Simulation summary

Q: What does DFT-LDA give for BaCoF$_4$ (space group Cmc2$_1$)?
A: The calculated direct band gap is 0.07 eV.

Experimentally, GaP (F-43m) has a smallest direct gap of 2.76 eV (300 K).
Q: What does G0W0@r²SCAN give for cubic gallium monophosphide (r²SCAN-relaxed geometry)?
A: The calculated direct band gap is 2.89 eV.

In experiments on ThOSe (P4/nmm), the band gap is 1.65 eV (single crystal, single-crystal optical absorption).
Q: What does GGA-PBEsol give for thorium oxide selenide (ThOSe) (space group P4/nmm)?
A: The calculated direct band gap is 0.58 eV.

In the lab, Li2ZnSnSe4 (Pc) shows a band gap of 1.87 eV (monoclinic).
Q: What does TASK give for wurtz-kesterite Li$_2$ZnSnSe$_4$ (r²SCAN-relaxed geometry)?
A: The calculated direct band gap is 2.73 eV.